First-principles data

BaIn2O4 in P2_1/m, -1.6% biaxial strain parallel to (100) by DFT-r2SCAN → mean atomic volume 15.5 Å³/atom; vs observed: unstrained BaIn2O4 (P21/c): volume 14.68 Å³/atom (diffraction)
CsAlAsH in P3m1, +1.6% biaxial strain parallel to (0001) by TM → mean atomic volume 24.5 Å³/atom
ScCrIr6 in P4/mmm by SevenNet-l3i5 (machine-learned potential) → Voigt–Reuss–Hill shear modulus 130.6 GPa, aggregate Young's modulus Y (VRH) 344.1 GPa, elastic tensor component C11 506.4 GPa, elastic tensor component C12 168.1 GPa, elastic tensor component C13 262.7 GPa, elastic tensor component C33 434.7 GPa
RuCo2AlC in P4/mmm by optPBE-vdW → density of states N(E) averaged over approximately EF ± 0.2 eV 0.517 states/eV per atom, spin polarization around the Fermi energy -20.37 %, highest spin moment of any atom 0.490 μB, magnetocrystalline anisotropy energy (MAE, easy axis positive) -0.007 meV per atom, magnetocrystalline anisotropy energy density (positive for an easy axis) -0.103 MJ/m³, mL (most magnetic element) -0.004 μB